Q: What does PET-MAD-S 1.6 (machine-learned potential) give for Nb₂W₃(010) surface in Fmmm (slab thickness = 6.8 Å)?
A: The surface energy is 3.0 J/m^2.

Q: What does BLYP give for the (101) surface of LaMn2Si2 in I4/mmm (11.1 Å film)?
A: The average DOS within approximately ±0.2 eV of the Fermi level is 0.846 states/eV per atom, the spin polarization near the Fermi level is -3.27 % and the highest spin moment of any atom is 2.583 μB.

Task: estimate the GGA-PBE result for a 2D sheet of HfSTe (remark: doubtful).
Answer: electron work function 4.6 eV

Q: What does r²SCAN give for ordered MgS₀.₈Se₀.₂(11-20) surface in R3m (slab thickness = 6.0 Å) (remark: doubtful: it includes the strain energy of another functional's geometry)?
A: The surface energy is 0.7 J/m^2.

Q: What does rSCAN give for Al substituting for B in hexagonal rhenium diboride in P6₃/mmc (1 out of 16) (remark: doubtful: it includes the strain energy of another functional's geometry)?
A: The ΔE_sub is 3.2 eV.

Task: estimate the MACE-MPA-0 (machine-learned potential) result for RhCo in P63/mmc.
Answer: B0 223 GPa

In the lab, SnS2 (P-3m1) shows an electron affinity of 4.24 eV.
Q: What does HSEsol give for the (110) facet of tin disulfide (SnS₂) in I-42d (slab thickness = 7.6 Å)?
A: The EA is 4.6 eV.

Q: What does GGA-PBE give for Pb substituting for Tl in Tl₂VCS in P-6m2 (12.5% Pb substitution)?
A: The a-axis lattice constant is 3.519 Å, the cell parameter along the c axis is 9.604 Å, the average bond length at the dopant site (4 nearest neighbors) is 2.753 Å and the per-atom volume change ΔV/V0 is 0.684 %.

Experiment gives Ta2O5 (Pmmm) a volume of 12.73 Å³/atom (diffraction).
Task: estimate the MACE-MPA-0 (machine-learned potential) result for tantalum pentoxide (Ta₂O₅) in Cm.
Answer: V/N 13 A^3/atom

Task: estimate the GGA-PBE result for CuFeHf₂O₆ in R3.
Answer: highest spin moment of any atom 3.722 μB

Task: estimate the HSE06@PBE result for CuPt-ordered Ga₀.₅Al₀.₅As(11-20) surface (slab thickness = 6.0 Å).
Answer: ionization potential (IP) 5.5 eV

Q: What does GGA-PBEsol give for RbAuO(110) surface in I4/mmm (slab thickness = 7.0 Å)?
A: The computed bandgap is 1.5 eV.

Q: What does r2SCAN+D3(BJ)-ATM give for F substituting for O (next to 2 Hf) in Ba₃HfTi₂O₉ in Cmm2 (1 out of 18) (remark: doubtful: it includes the strain energy of another functional's geometry)?
A: The ΔE_sub is 0.5 eV.

Q: What does GGA-PBEsol give for Mg substituting for Ti in TiAl in C2/m (1 in 18)?
A: The ΔE_sub is 1.0 eV.

Q: What does GGA-PBE give for Ni₃Sn(100) surface in Pmmn (slab thickness = 8.5 Å)?
A: The electron work function is 4.7 eV.

Task: estimate the mBJ result for ordered Sn₀.₂₅Ge₀.₇₅O₂ in C2/m.
Answer: harmonic mean of the directional hole effective masses 1.614 m_0

Experiment gives ZnS (P63mc) a volume of 19.81 Å³/atom (diffraction).
Q: What does MACE-MPA-0 (machine-learned potential) give for 2H-zinc sulfide?
A: The V/N is 20 A^3/atom.

Task: estimate the GGA-PBEsol result for Co2AlSi2 in P-3m1.
Answer: computed bandgap 0.0 eV

Q: What does GGA-PBE give for alpha-molybdenum disilicide(001) surface (slab thickness = 7.8 Å) (remark: doubtful: it includes the strain energy of another functional's geometry)?
A: The surface energy is 2.3 J/m^2.

Q: What does r²SCAN give for a 2D sheet of HfSnMoS₆ (remark: doubtful: the cell and its end members may not have kept one structure)?
A: The alloy formation energy referenced to the corresponding HfSn₂S₆ and HfMo₂S₆ sheets is 33.15 meV per atom.

Task: estimate the r²SCAN result for Sb substituting for Si (next to 4 Si) in Si₃C in P-4m2 (8.33% Sb substitution).
Answer: a-axis lattice constant 3.473 Å, cell parameter along the c axis 5.061 Å, average bond length at the dopant site (4 nearest neighbors) 2.470 Å and per-atom volume change ΔV/V0 3.893 %

Task: estimate the HSE06@PBE result for the (010) surface of InGaAl2N4 in Cm (4.8 Å film).
Answer: EA 3.9 eV

Task: estimate the PET-MAD-S 1.6+D3(BJ) (machine-learned potential) result for Al₄BSb₅ in Imm2.
Answer: lowest optical phonon frequency at Γ (imaginary shown as negative) 53.75 cm⁻¹

Experiment gives WSe2 (P63/mmc) a volume of 20.15 Å³/atom (diffraction).
Q: What does DFT-LDA give for 2H-tungsten diselenide?
A: The V/N is 20 A^3/atom.